Task: estimate the r2SCAN result for Al2CS [I-42d].
Answer: electronic dielectric permittivity εel (r2SCAN meta-GGA) 6.01

Task: estimate the r2SCAN result for In2SnTe [I-42d].
Answer: electronic dielectric permittivity εel (r2SCAN meta-GGA) 16.49

Q: What does r2SCAN give for LuGaO3 [P6_3cm]?
A: The electronic dielectric permittivity εel (r2SCAN meta-GGA) is 3.97.

Task: estimate the r2SCAN result for Cs5AsS4Cl2 [Amm2].
Answer: electronic dielectric permittivity εel (r2SCAN meta-GGA) 2.90

Experiment gives NdGaO3 (Pnma) an electronic permittivity of 4.41 (along c, 295 K, infrared generalized ellipsometry).
Task: estimate the r2SCAN result for orthorhombic perovskite neodymium gallium oxide.
Answer: electronic dielectric permittivity εel (r2SCAN meta-GGA) 4.46

Task: estimate the r2SCAN result for MgZnSi2Sb4 [I-4].
Answer: electronic dielectric permittivity εel (r2SCAN meta-GGA) 12.88

Task: estimate the r2SCAN result for tetragonal silver indium disulfide.
Answer: electronic dielectric permittivity εel (r2SCAN meta-GGA) 6.60

Task: estimate the r2SCAN result for SrTa2Sb2O9 [Fmm2].
Answer: electronic dielectric permittivity εel (r2SCAN meta-GGA) 4.83

Q: What does r2SCAN give for Hf2ZrN4 [C2/m]?
A: The electronic dielectric permittivity εel (r2SCAN meta-GGA) is 8.82.

Task: estimate the r2SCAN result for LiAgGa2Te4 [I-4].
Answer: electronic dielectric permittivity εel (r2SCAN meta-GGA) 8.03

Task: estimate the r2SCAN result for columbite calcium metaniobate.
Answer: electronic dielectric permittivity εel (r2SCAN meta-GGA) 4.37

Q: What does r2SCAN give for barium orthothiosilicate [P2_1/m]?
A: The electronic dielectric permittivity εel (r2SCAN meta-GGA) is 4.41.